Simulation summary

tetragonal silver gallium disulfide, (110) face, t_film = 6.0 Å by DFT (PBEsol) => electron affinity 4.20 eV
orthorhombic B₃P₂N (space group Cmc2₁) by r2SCAN meta-GGA (remark: doubtful: it includes the strain energy of another functional's geometry) => energy of mixing from BN and BP in the P63mc structure 304.9 meV/atom
tetragonal WGeSi (space group I4mm), Ge-site Sb, 1/9 substitution by vdW-DF-C09 (remark: doubtful: it includes the strain energy of another functional's geometry) => substitution energy 1.67 eV
graphite (carbon) (space group P6₃/mmc), 2D slab, layer count 3 by DFT-LDA (remark: doubtful) => work function 4.52 eV; vs measured: C (graphene, P63/mmc): work function 4.31 eV (monolayer, film, 300 K, scanning Kelvin probe microscopy with gold-calibrated tip)
Hf3MoW2C3N3 (space group P31m) by DFT (PBEsol) => energy of formation -0.74 eV/atom
Ni4GeSi3 (space group Pm) by DFT (PBE) => volume 12.6 Å³/atom
monoclinic Bi₃SbS₄Br₄ (space group Pm) by PBE+D3(BJ) => volume 26.6 Å³/atom
ZrHfS₂Te₂, neutral missing Te atom (next to 1 Hf and 2 Zr) in a sheet, supercell size: 36 atoms by HSE06 hybrid DFT (remark: doubtful: a hybrid seldom loses a moment, so this one has probably kept a false state from its start) => theoretical widest gap near the Fermi level 0.532 eV, theoretical gap between filled and empty levels 0.278 eV, net spin moment of the cell 0.000 μB, largest spin moment on one atom 0.000 μB
cubic Al₃ScN₄ (space group Pm3̄m), neutral missing N atom (next to 4 Al and 2 Sc), supercell size: 32 atoms by DFT (PBE) (remark: doubtful: the moment doesn't fit the electron count, so bands are partly filled on this k-mesh) => net spin moment of the cell 0.873 μB, largest spin moment on one atom 0.112 μB
orthorhombic HfZr₃O₈ (space group Pmm2), neutral missing O atom (site 5 of 6), supercell size: 24 atoms by DFT (PBE) => theoretical widest gap near the Fermi level 2.451 eV, theoretical gap between filled and empty levels 1.032 eV
SiGe (space group R-3m), (10-10) surface, 3.4 Å film, hydrogen-capped by DFT (PBE) => surface energy relative to the bulk and H2 molecules 0.326 J/m²
orthorhombic MoHf (space group Cmmm) by SevenNet-l3i5 (machine-learned potential) => energy of formation 0.03 eV/atom
tetragonal Cu₂SrSb₂ (space group P4/nmm), neutral Cu on the Sb site (4-fold site), supercell size: 30 atoms by DFT (PBEsol) => mean outward shift of the defect site's first shell of neighbours -0.048 Å, largest shift of a host atom 0.252 Å
AlN (aluminium nitride), 2D slab by PET-OMat-S (machine-learned potential) => mean in-plane Young's modulus of the sheet 106.2 N/m
rhombohedral NiCoSi₄ (space group R3̄m), (112̄0) face, t_film = 7.5 Å by WC (remark: doubtful: it includes the strain energy of another functional's geometry) => surface energy 1.79 J/m2
rhombohedral TiZrC₂ (space group R3̄m), Zr-site Y, 1/7 substitution by PET-MAD-S 1.6 (machine-learned potential) => substitution energy 2.07 eV
rhombohedral GaCu₂Ba (space group R3̄m), (112̄0) face, t_film = 8.7 Å by DFT (PBE) => mean distance to the nearest neighbour 2.672 Å, distance between the film's outermost nuclei 7.155 Å, shortest distance between two atoms 2.463 Å
cubic S (elemental sulfur) (space group Pm3̄m), (112̄0) face, t_film = 8.9 Å by DFT (PBEsol) => work function 5.08 eV; vs measured: S (Fddd): work function 5.4 eV
nevskite (bismuth monoselenide) (space group P3̄m1) by HSE06 hybrid DFT => theoretical gap between filled and empty levels 0.187 eV
metacinnabar (mercury(II) sulfide) by PBEsol+D3(BJ) => bulk modulus 66 GPa; vs measured: HgS (cinnabar): bulk modulus 19.4 GPa (isothermal, powder XRD)
ScLuO3, (001) film, about 12 Å thick (on the ordered crystal's own axes), with Se for the outermost O by PW91 => theoretical smallest direct gap 0.436 eV
α-Ti (space group P63/mmc), (0001) surface, 6.8 Å film by DFT-LDA => mean distance to the nearest neighbour 2.731 Å, distance between the film's outermost nuclei 4.349 Å, shortest distance between two atoms 2.731 Å
monoclinic Cd₂Zn₂S₃Se (space group Cm) by optB88-vdW => mean electron mass 0.11 m_e
monoclinic CuAg₂Ir₆Co₃ (space group Pm) by DFT (PBEsol) => energy of formation 0.20 eV/atom